First-principles data

| Formula | Symmetry | Method | Volume [Å³/atom] | experiment |
|---|---|---|---|---|
| Ag₁₄Sb₁₂O₃₇ | P1, triclinic | DFT (r2SCAN) | 13 | - |
| Zn₅SbO₇F | Pmn2₁, orthorhombic | hybrid DFT (HSE06) | 11 | - |
| Sb2P2TeO8(PO4)2(P2O7) | R-3 | r2SCAN+rVV10 | 12 | - |
| OsC2O2IBr | Cc | r2SCAN+rVV10 | 21 | - |
| Hf2PtN | Cmcm | DFT (r2SCAN) | 15 | - |
| Y₂Ru₃Si₃ | P4/nmm, tetragonal | DFT (r2SCAN) | 18 | - |
| Cd3ZnSe4 | P-43m | r2SCAN+rVV10 | 27 | - |
| Ba₄NbBi₄ | P4₂/nmc, tetragonal | r2SCAN+rVV10 | 42 | - |
| Hf₂TaO₂N₃ | Cmcm, orthorhombic | hybrid DFT (HSE06) | 13 | - |
| Cu2ZrI6 | Pc | r2SCAN+D4 | 36 | - |
| Zr₄Co₇Sn₄ | R3m, rhombohedral | DFT (r2SCAN) | 16 | - |
| CsW6N9 | P-62m | DFT (r2SCAN) | 14 | - |
| LuHgHf₂N₂ | P6₃/mmc, hexagonal | DFT (r2SCAN) | 15 | - |
| vanadium pentafluoride | R3c, rhombohedral | r2SCAN+rVV10 | 22 | VF5 (Pnma): volume = 14.16 Å³/atom (diffraction) |
| Ag2PbP2 | Cmcm | DFT (r2SCAN) | 22 | - |
| Zr₃Re₂Si₃C | P6₃/mcm, hexagonal | DFT (r2SCAN) | 15 | - |
| K₄Mg₂₅ | I4̄3m, cubic | DFT (r2SCAN) | 27 | - |
| NaCa₂ScSb₂N₆ | C2/m, monoclinic | r2SCAN+rVV10 | 13 | - |
| Ta₃W₄C₃ | P3̄m1, trigonal | DFT (r2SCAN) | 13 | - |
| NiAs-type nickel(II) telluride | P6₃/mmc, hexagonal | DFT (r2SCAN) | 18 | volume = 18.45 Å³/atom (diffraction) |
| La₃ThW₆O₂₄ | P1, triclinic | hybrid DFT (HSE06) | 15 | - |
| ilmenite-type manganese metastannate | - | r2SCAN+U | 12 | volume = 12.02 Å³/atom (diffraction) |
| stibnite (antimony trisulfide) | - | r2SCAN+rVV10 | 25 | volume = 24.16 Å³/atom (diffraction) |
| Nb₂Fe₃Si | P6₃/mmc, hexagonal | DFT (r2SCAN) | 13 | - |